We ran AM05 on Rb<sub>2</sub>NiTe<sub>2</sub> [Immm] (under uniaxial strain of +2% in the [010] direction, other dimensions fixed) and found that its calculated VBM–CBM gap is 0.16 eV.
We ran LDA on RuMoNiSi<sub>6</sub> [I4mm] (at a pressure of 4.5 GPa) and found that its electronic DOS in a window of about ±0.2 eV centered on the Fermi energy is 0.349 states/eV per atom.
When NaNbO<sub>3</sub> [R3m] (-1.5% (0001) biaxial strain) is calculated with HSE06, the calculated minimum direct band gap is 4.763 eV. In experiments on unstrained NaNbO3 (Pbcm), the smallest direct gap is 4.45 eV (295 K, spectroscopic ellipsometry).
We ran SevenNet-0 (machine-learned potential) on Mg<sub>2</sub>ZnO<sub>3</sub> [I4/mmm] (+0.8% strain applied along the [100] axis) and found that its elastic strain energy is 0.406 meV per atom and its longitudinal stress in uniaxial tension (+) or compression (−) is 1.689 GPa.